TiMo [Cmmm] by GGA-PBEsol -> formation energy from the elements -0.1 eV/atom
AgGaSSe [R3m] by rev-vdW-DF2 -> formation energy from the elements -0.1 eV/atom
Si2CSn [Pmm2] by GGA-PBE -> formation energy from the elements 0.5 eV/atom
ilmenite-type LiTaO3 by GGA-PBE -> formation energy from the elements -2.7 eV/atom; vs measured: LiTaO3 (hexagonal, R3c): formation enthalpy = -1419.2 kJ/mol, or -2.9418 eV/atom (298 K)
PbAl2SnO6 [P4/mmm] by GGA-PBEsol -> formation energy from the elements -1.9 eV/atom
Al6N5P [P-6m2] by SevenNet-l3i5 (machine-learned potential) (remark: doubtful: it includes the strain energy of another functional's geometry) -> formation energy from the elements -0.3 eV/atom
chalcopyrite MgSiSb2 by PET-OMAD-S (machine-learned potential) -> formation energy from the elements 0.0 eV/atom
TiRu2Cu [P4/mmm] by GGA-PBEsol -> formation energy from the elements -0.1 eV/atom
Al4SeS3 [Pm] by PBEsol+D3(BJ) (remark: doubtful: it includes the strain energy of another functional's geometry) -> formation energy from the elements -0.8 eV/atom
HfPtSi [F-43m] by GGA-PBE -> formation energy from the elements -1.0 eV/atom
MgLi2 [Fd-3m] by GGA-PBEsol -> formation energy from the elements 0.0 eV/atom
Nb2VRe3Ge3 [Ima2] by GGA-PBE -> formation energy from the elements -0.2 eV/atom
B2 HfRu by GGA-PBEsol -> formation energy from the elements -0.8 eV/atom; vs measured: formation enthalpy = -183.6 kJ/mol (calorimetry)
Na4SrSe2I2 [P4/mmm] by GGA-PBEsol -> formation energy from the elements -1.3 eV/atom
In3PSb2 [P3m1] by r²SCAN+SOC (remark: doubtful: it includes the strain energy of another functional's geometry) -> formation energy from the elements -0.2 eV/atom
Mg2HgIn2Pb [Pm] by MACE-MPA-0 (machine-learned potential) -> formation energy from the elements -0.1 eV/atom